Computed values

| Compound | Symmetry | System | Method | Remark | Theoretical E_g [eV] | observed |
|---|---|---|---|---|---|---|
| monoclinic LuTaO4 | C2/m | - | HSE06 | - | 5.5 | - |
| monoclinic InGaAl2B2As6 | Pm | - | HSE06 | - | 0.8 | - |
| tetragonal SrRu2Ge2 | I4/mmm | (100) face, slab thickness = 6.4 Å | PBEsol | - | 0.0 | - |
| rhombohedral La2Sc3 | R-3m | (11-20) face, slab thickness = 5.1 Å | HSE06 | - | 0.0 | - |
| monoclinic ZrTiVSe6 | Cm | - | r²SCAN+D3(BJ)-ATM | - | 0.0 | - |
| FePt2Ni8 | - | (100) film, about 12 Å thick (on the ordered crystal's own axes) | AM05 | - | 0.0 | - |
| triclinic Mn2As2Se5S3 | P1 | - | HSE06 | - | 0.0 | - |
| monoclinic CaCuGa2Si | C2 | - | r2SCAN | - | 0.0 | - |
| orthorhombic PdAg5 | Cmmm | (100) face, slab thickness = 4.0 Å | HSE06 | - | 0.0 | - |
| tetragonal HfTiMoPd | P4mm | (110) face, slab thickness = 6.8 Å | r²SCAN+rVV10 | - | 0.0 | - |
| rock salt GaTe | - | (001) face, slab thickness = 17.4 Å | r²SCAN-L | - | 0.0 | bulk GaTe (monoclinic layered, C2/m): band gap = 1.66 eV (photoluminescence) |
| tetragonal CrTiCN | P4mm | (110) face, slab thickness = 10.4 Å | PBEsol | doubtful | 0.0 | - |
| triclinic ScSe2 | P-1 | two-dimensional structure, 3 monolayers | SCAN+rVV10 | - | 1.6 | - |
| Ba2LaRh | P4/nmm | (100) surface, 12.3 Å film | HSE06 | - | 0.0 | - |
| tetragonal Ac4Cd4As3PO4 | I4mm | - | HSE06 | - | 1.7 | - |
| Ba2Al3GaSe8 | Pm | - | HSE06 | - | 3.6 | - |